Within rev-vdW-DF2, TaMoTe$_{4}$ (No. 187) is found to have a volumetric mass density of 8.355 g/cm^3, a nearest-neighbor distance averaged over all atoms of 2.768 angstrom, an a-axis lattice constant of 3.606 angstrom, a unit-cell edge length c of 13.89 angstrom and a Ta-site bond length averaged over the 6 nearest neighbours of 2.791 angstrom.

Bi$_{2}$Ca$_{2}$Sr$_{2}$O (No. 44) was studied in PBEsol, where its volumetric mass density equals 5.724 g/cm^3, its nearest-neighbor distance averaged over all atoms equals 2.775 angstrom, its a-axis lattice constant equals 4.782 angstrom, its lattice parameter b equals 4.874 angstrom, its unit-cell edge length c equals 17.16 angstrom and its Bi-site bond length averaged over the 9 nearest neighbours equals 3.412 angstrom.

Within PBE, LiNbO3-type ZnGeO$_{3}$ is found to have a volumetric mass density of 6.202 g/cm^3, a nearest-neighbor distance averaged over all atoms of 1.920 angstrom, an a-axis lattice constant of 5.096 angstrom, a unit-cell edge length c of 13.28 angstrom and a Ge-site bond length averaged over the 6 nearest neighbours of 1.946 angstrom.

fcc Mo was studied in PBEsol, where its volumetric mass density equals 10.27 g/cm^3, its nearest-neighbor distance averaged over all atoms equals 2.800 angstrom, its a-axis lattice constant equals 3.959 angstrom and its Mo-site bond length averaged over the 12 nearest neighbours equals 2.800 angstrom. As measured, Mo (bc cubic, Im-3m) has a density of 10.2 g/cm³ (293 K).

PdNiSi2 (Pmn21) was studied in PBEsol, where its volumetric mass density equals 6.931 g/cm^3, its nearest-neighbor distance averaged over all atoms equals 2.334 angstrom, its a-axis lattice constant equals 3.387 angstrom, its lattice parameter b equals 5.371 angstrom, its unit-cell edge length c equals 5.828 angstrom and its Si-site bond length averaged over the 8 nearest neighbours equals 2.493 angstrom.

Within PBEsol, CuNiWTi (No. 99) is found to have a volumetric mass density of 11.08 g/cm^3, a nearest-neighbor distance averaged over all atoms of 2.522 angstrom, an a-axis lattice constant of 3.035 angstrom, a unit-cell edge length c of 5.755 angstrom and a Ni-site bond length averaged over the 14 nearest neighbours of 2.710 angstrom.

K2NiF4-type VSr$_{2}$O$_{4}$ was studied in PBEsol (remark: doubtful), where its volumetric mass density equals 5.353 g/cm^3, its nearest-neighbor distance averaged over all atoms equals 2.083 angstrom, its a-axis lattice constant equals 3.792 angstrom, its unit-cell edge length c equals 12.52 angstrom and its V-site bond length averaged over the 6 nearest neighbours equals 1.921 angstrom. In the lab, it shows a = 3.839, c = 12.548 Å (powder, 305 K, synchrotron XRD).

VTaO$_{4}$ (No. 65) was studied in PBEsol, where its volumetric mass density equals 7.514 g/cm^3, its nearest-neighbor distance averaged over all atoms equals 1.987 angstrom, its a-axis lattice constant equals 6.556 angstrom, its lattice parameter b equals 6.659 angstrom, its unit-cell edge length c equals 2.996 angstrom and its V-site bond length averaged over the 6 nearest neighbours equals 1.988 angstrom.

Within r2SCAN, Ge-IV is found to have a volumetric mass density of 5.706 g/cm^3, a nearest-neighbor distance averaged over all atoms of 2.430 angstrom, an a-axis lattice constant of 6.967 angstrom and a Ge-site bond length averaged over the 4 nearest neighbours of 2.490 angstrom. Experiment gives it a density of 5846 kg/m³, or 5.846 g/cm³ (δ, cubic, metastable, decompressed from high pressure) and a = 6.932 Å (BC8, 298 K, metastable, recovered from high pressure, powder X-ray diffraction).

Hg2TeS (Fmmm) was studied in r2SCAN, where its volumetric mass density equals 8.795 g/cm^3, its nearest-neighbor distance averaged over all atoms equals 2.769 angstrom, its a-axis lattice constant equals 7.329 angstrom, its lattice parameter b equals 8.968 angstrom, its unit-cell edge length c equals 12.89 angstrom and its Hg-site bond distance averaged over the first neighbor shell equals 3.245 angstrom.

Ge2HfN4 (Pm) was studied in PBEsol, where its volumetric mass density equals 6.587 g/cm^3, its nearest-neighbor distance averaged over all atoms equals 1.868 angstrom, its lattice parameter b equals 3.188 angstrom, its unit-cell edge length c equals 8.278 angstrom, its ∠(a, c) of the conventional cell equals 116.5 deg and its Hf-site bond length averaged over the 4 nearest neighbours equals 2.012 angstrom.

Within PBE, MnFeB (No. 69) is found to have a volumetric mass density of 7.492 g/cm^3, a nearest-neighbor distance averaged over all atoms of 2.143 angstrom, an a-axis lattice constant of 4.205 angstrom, a lattice parameter b of 7.140 angstrom and a Mn-site bond length averaged over the 15 nearest neighbours of 2.489 angstrom.

Within PBE, FePd$_{3}$ (No. 139) is found to have a volumetric mass density of 10.61 g/cm^3, a nearest-neighbor distance averaged over all atoms of 2.744 angstrom, an a-axis lattice constant of 3.900 angstrom, a unit-cell edge length c of 7.722 angstrom and a closest interatomic contact involving palladium of 2.744 angstrom.

Within rev-vdW-DF2, CdSe (No. 63) is found to have a volumetric mass density of 6.306 g/cm^3, a nearest-neighbor distance averaged over all atoms of 2.765 angstrom, an a-axis lattice constant of 3.917 angstrom, a lattice parameter b of 12.98 angstrom, a unit-cell edge length c of 3.966 angstrom and a Cd-site bond length averaged over the 5 nearest neighbours of 2.810 angstrom. Experimentally, CdSe (hexagonal, class 6mm, P63mc) has a density of 5.68 g/cm³.

Mg3As2 (Pn-3m) (+0.8% biaxial strain in the (001) plane) was studied in r2SCAN, where its volumetric mass density equals 3.125 g/cm^3, its nearest-neighbor distance averaged over all atoms equals 2.679 angstrom, its minimum distance from As to its nearest neighbors equals 2.679 angstrom, its longest As bond length in the first coordination shell equals 2.679 angstrom and its relative change in the (001) interplanar spacing equals -0.480 %. In experiments on unstrained Mg3As2 (phase not stated), the density is 3.148 g/cm³ (298 K).

Cd$_{2}$AsPTe$_{6}$ (No. 157) was studied in PBE+D3(BJ), where its volumetric mass density equals 6.124 g/cm^3, its nearest-neighbor distance averaged over all atoms equals 2.603 angstrom, its a-axis lattice constant equals 7.025 angstrom, its unit-cell edge length c equals 6.955 angstrom and its As-site bond length averaged over the 5 nearest neighbours equals 2.828 angstrom.